ordered Ge0.5Si0.5O2(100) [#65], film 9.1 angstroms in thickness; PBE+D3(BJ); calculated bandgap energy: 2.4 eV
2H-MoSSe; r²SCAN+D3(BJ); calculated largest energy gap near the Fermi level: 0.921 eV; calculated gap between the highest occupied and lowest unoccupied levels: 0.921 eV; vs measured: MoSSe (P3m1): optical gap = 1.78 eV (film, 1 layer, 0 K, photoluminescence of the neutral exciton)
Sc2VN3(10-10) [#164], film 5.2 angstroms in thickness; DFT (PBE); N(E) within ~0.2 eV of EF: 0.542 states/eV per atom
Nb6AsP5 [#5], neutral antisite As on the P sublattice (site 2 of 3), 36-atom supercell; r2SCAN meta-GGA; calculated gap between the highest occupied and lowest unoccupied levels: 0.000 eV
Sn [Ia-3]; DFT (PBEsol); atomic volume: 31 Å³ per atom; vs measured: Sn (I41/amd): volume = 27.06 Å³/atom (298 K, diffraction)
Nb2WMo2 [#166]; PET-OMat-S (machine-learned potential); atomic volume: 17 Å³ per atom
ordered W0.5Mo0.5(010) [#65], film 4.5 angstroms in thickness; DFT (PBE); surface energy γ: 2.9 J/m²
NaBr [R-3m], neutral Br vacancy, under +1.5% of biaxial strain in the (111) plane, 32-atom cell, Br-rich; DFT (PBE); formation energy E_f: 4.2 eV
GeSi2N4 [#122], B atom occupying a Ge lattice site, 1 in every 4 substituted; DFT (PBEsol); calculated largest energy gap near the Fermi level: 2.918 eV; calculated gap between the highest occupied and lowest unoccupied levels: 0.000 eV
3C-SiC; MEAM (force field); atomic volume: 10 Å³ per atom; vs measured: volume = 10.35 Å³/atom (diffraction)
thenardite (Na2SO4) [Fddd], Cl substituting for O, 1 in 16; DFT-LDA; calculated largest energy gap near the Fermi level: 2.872 eV; calculated gap between the highest occupied and lowest unoccupied levels: 0.691 eV
CrTaSe4 [#187]; rev-vdW-DF2 (remark: doubtful); length of lattice vector a: 3.336 Å; unit cell dimension c: 12.74 Å
CaBe2Ge2(100) [#129], film 8.1 angstroms in thickness; PBEsol+D3(BJ); N(E) within ~0.2 eV of EF: 0.258 states/eV per atom
ordered Hf0.5Ti0.5O2 [#7]; GW (G0W0 from PBE); calculated bandgap energy: 4.6 eV; vs measured: Hf0.5Ti0.5O2 (orthorhombic, Pbcn): optical gap = 3.42 eV (film, annealed, indirect allowed transition, XPS Hf:Ti 0.38:0.62, optical absorption)
Hf2CSi [#31], Bi atom occupying a Si lattice site, 1 in every 8 substituted; optB88-vdW (remark: doubtful: it includes the strain energy of another functional's geometry); substitution energy: 0.7 eV
CaCu2Pt3 [#65]; DFT (PBE) (remark: doubtful: it includes the strain energy of another functional's geometry); ΔEf: -0.5 eV per atom
CoCu(11-20) [#187], film 7.4 angstroms in thickness; DFT (PBEsol); N(E) within ~0.2 eV of EF: 1.112 states/eV per atom; spin polarization near EF: -74.12 %; largest local magnetic moment (spin contribution): 1.787 μB
LaNiSnH2 [#194]; r2SCAN meta-GGA; N(E) within ~0.2 eV of EF: 0.330 states/eV per atom
CoAuSi2 [Pmn21]; r2SCAN meta-GGA; N(E) within ~0.2 eV of EF: 0.322 states/eV per atom
Ga3P2As [Imm2], (010) surface, 11.8 Å film; HSE06@PBE; electron affinity χ: 3.9 eV
Sb4Se3Te3 [Pm], Br substituting for Te (site 1 of 3), 1 in 12; PET-OMat-S+D3(BJ) (machine-learned potential); substitution energy: -0.9 eV
Ga4Al3As7 [#8], Pb atom occupying a Ga lattice site (site 3 of 4), 1 in every 12 substituted; PBE+D3(BJ) (remark: doubtful); M_tot per cell: 0.340 μB; largest local magnetic moment (spin contribution): 0.034 μB
ordered Ta0.5Nb0.5Ga3 [#12], neutral H interstitial, 24-atom supercell; AM05; N(E) within ~0.4 eV of EF: 0.282 states/eV per atom
GaAl5As6 [#12]; DFT (PBE); ΔEf: -0.2 eV per atom